Computed values

LuAuSn [F-43m, cubic]; HSE06; calculated smallest direct gap 1.30 eV; calculated Eg (with SOC) 0.00 eV
SrLaAlTiO6 [P4mm, tetragonal]; HSE06; calculated smallest direct gap 3.64 eV; calculated Eg (with SOC) 3.35 eV; theoretical density 5.82 g/cc; energy relative to the most stable decomposition products 14 meV atom⁻¹
Li7Ag2As3 [P6_3/m, hexagonal]; HSE06; calculated smallest direct gap 0.28 eV; calculated Eg (with SOC) 0.21 eV
MgFe2O4 [C222_1, orthorhombic]; HSE06; calculated smallest direct gap 3.44 eV
SrI2 [P-3m1]; HSE06+D3; calculated smallest direct gap 4.95 eV; calculated Eg (with SOC) 4.19 eV; theoretical density 4.41 g/cc; energy relative to the most stable decomposition products 24 meV atom⁻¹; vs expt.: SrI2 (Pbca): density = 4.549 g/cm³ (298 K)
Ra2GeO4 [Pbam]; HSE06; calculated smallest direct gap 4.90 eV
chalcopyrite AgGaSe2 [I-42d]; r²SCAN+rVV10; calculated smallest direct gap 0.84 eV; vs expt.: band gap = 1.76 eV (powder, room-temperature reflectance)
Rb2La2Ti3O10 [P21/c]; r2SCAN; calculated smallest direct gap 2.78 eV
CaP2O6N2H6 [P-3, trigonal]; HSE06; calculated smallest direct gap 7.41 eV
Li11Ti5O16 [P-1, triclinic]; HSE06; calculated smallest direct gap 2.08 eV
ordered GeTe0.5S0.5 [Pmc2_1, orthorhombic]; HSE06; calculated smallest direct gap 1.19 eV; calculated Eg (with SOC) 1.05 eV
Rb2Cr4O7 [P2_1/m, monoclinic]; HSE06; calculated smallest direct gap 4.18 eV